crystal	symmetry	system	expt.	theory	remark	enthalpy of formation [eV/atom]
In2Pt10CTe	Pmmm	-	-	PBE	-	0.01
Ni4GeSi3	Pm	-	-	PBE	-	-0.44
W2MoO9	Cmmm	-	-	LDA	-	-2.48
TiNbCN	R3m	-	-	PET-OMat-S (machine-learned potential)	-	-1.07
SiAl2	P-3m1	-	-	PBEsol	-	0.12
HfSnPb2O6	P4mm	-	-	SCAN	doubtful: it includes the strain energy of another functional's geometry	-2.19
Ni2FeCl6	-	atomically thin sheet	-	PET-OMat-S (machine-learned potential)	-	-0.84
HfZrN2	Fdd2	-	-	PBE	doubtful: it includes the strain energy of another functional's geometry	-1.68
ZrSi2O6	C222	-	-	LDA	-	-3.23
proustite Ag3AsS3	-	-	formation enthalpy -111 kJ/mol, or -0.165 eV per atom (by high-temperature calorimetry)	PET-OMat-S (machine-learned potential)	-	-0.11
paratellurite (TeO2)	-	-	formation enthalpy -322.6 kJ/mol (298 K)	PBE+D3(BJ)	doubtful: it includes the strain energy of another functional's geometry	-1.10
TaZrHf2O8	Amm2	-	-	MACE-MPA-0 (machine-learned potential)	-	-3.39
HfTi2SrO6	P4/mmm	-	-	MACE-MPA-0 (machine-learned potential)	-	-2.88
ZrCe3O8	C2/c	-	-	r²SCAN	doubtful: it includes the strain energy of another functional's geometry	-3.70
4H-ZnS	-	-	ZnS (zinc blende, F-43m): formation enthalpy -49.2 kcal/mol (298 K)	LDA	-	-0.82
HgCaOS	P6_3mc	-	-	LDA	doubtful: it includes the strain energy of another functional's geometry	-1.62
HfZrSe4	R-3m	-	-	PBE	-	-1.04
Zn3PAs	Cmme	-	-	AM05	-	0.16
ordered Cd0.5Hg0.5Te	R3m	-	-	LAK	-	-0.32
PdAg2SiO4	I-4m2	-	-	PBEsol	-	-0.65
Fe6PtNi	P4/mmm	-	-	MACE-MPA-0 (machine-learned potential)	-	-0.02
LiBSe2	P3m1	-	-	LDA	-	-0.32
Al2InP3	P3m1	-	-	LDA	-	0.03
Au5In3Se4	C2/m	-	-	LAK	doubtful: it includes the strain energy of another functional's geometry	-0.19